Computed values

Task: estimate the SCAN0 result for Ca₃SiO (Imma, orthorhombic) (+1% biaxial strain parallel to (001)).
Answer: calculated minimum direct energy gap 1.284 eV
In experiments on unstrained Ca3SiO (Imma), the band gap is 0.87 eV (powder, diffuse reflectance).

Task: estimate the PBEsol+SOC result for La2AgCd3 (P-6m2).
Answer: DOS within ~0.2 eV of EF 0.715 states/eV per atom

Task: estimate the LDA result for MgAg₂SiS₄ (I4̄, tetragonal).
Answer: atomic volume 20.4 Å^3/atom

Task: estimate the GFN1-xTB (tight binding) result for Si₇Ge₉ (P3m1, trigonal) (uniaxially strained by +2.4% along [0001]).
Answer: ΔE vs. the undeformed cell 5.238 meV/atom and stress along the uniaxial loading direction (positive for tension) 2.963 GPa